Calculated properties

LDA predicts that Sc4BiSe3 (No. 47) (uniaxial ε_[010] = +2.4%, ε⊥ = 0) has an electronic density of states near the Fermi level (within about 0.2 eV) of 0.604 states/eV per atom.

LDA gives SrOsF6 (No. 166) a maximum spin magnetic moment on a single atom of 1.540 μB.

r²SCAN gives Ca2SiS4 (No. 11) a formation energy of -1.73 eV per atom.

PBE0@PBE gives InAlN2 (No. 115) (at a pressure of 2 GPa) a theoretical Eg^dir of 2.897 eV. In the lab, Al0.5In0.5N (alloy, wurtzite, P63mc) shows an optical gap of 2.56 eV (film, sputtered on sapphire, degenerate n-type 10^20-10^21 cm-3, Burstein-Moss shifted).

r²SCAN predicts that La2Fe2CoPtB4 (No. 21) ([001] axis strained uniaxially by -1.5%) has a longest B–X distance (X = first-shell neighbor) of 2.109 Å and an average transverse strain of 0.369 %.

BEEF-vdW gives W2Pt3 (No. 139) an electronic density of states near the Fermi level (within about 0.2 eV) of 0.834 states/eV per atom.

GFN1-xTB (tight binding) gives Mo2S3 (No. 11) (remark: doubtful: it relaxed to a cell whose proportions differ from the given one's by over 8%) an electronic density of states near the Fermi level (within about 0.2 eV) of 0.278 states/eV per atom.

vdW-DF-cx gives SnSi5C2 (Pmm2) a formation energy of 0.45 eV per atom.

HSE predicts that AgZn2GaS4 (C2) has an energy relative to the I-42m ordering of 12.56 meV atom⁻¹.

SevenNet-l3i5 (machine-learned potential) predicts that Ag2O (Imma) has a volume per atom of 17.3 A^3/atom. Measurements on Ag2O (Pn-3m) find a volume of 17.98 Å³/atom (diffraction).

GGA-PBEsol gives V2GaS4 (No. 227) (remark: not the ground state) a maximum spin magnetic moment on a single atom of 1.944 μB, an isotropic Poisson ratio (VRH) of 0.403, a longitudinal acoustic velocity (polycrystalline average) of 5.359 km s⁻¹, a polycrystalline transverse sound velocity of 2.164 km s⁻¹ and a ΘD (elastic) of 279.8 K.

GGA-PBEsol predicts that GdCuSi (No. 129) has a density of 7.592 g/cm3, a mean NN distance of 2.624 Å, a lattice constant a of 4.064 Å, a lattice constant c of 6.592 Å and a mean distance between the gadolinium site and the 9 closest atoms of 2.960 Å.

r²SCAN gives CuMoO4 (No. 63) a lattice constant a of 5.642 Å, a lattice constant b of 9.203 Å, a lattice constant c of 5.901 Å, a density of 4.845 g/cm3 and a mean NN distance of 1.807 Å.

r²SCAN predicts that Zr2SeS (No. 40) has an electronic density of states near the Fermi level (within about 0.4 eV) of 0.564 states/eV per atom.

HSE gives ScInO3 (No. 31) a CBM effective mass of 0.36 m₀.

MACE-MPA-0 (machine-learned potential) gives Li5PTe (P4/mmm) (remark: without LO-TO splitting) a highest phonon wavenumber at q = 0 (without LO–TO splitting) of 438 cm^-1.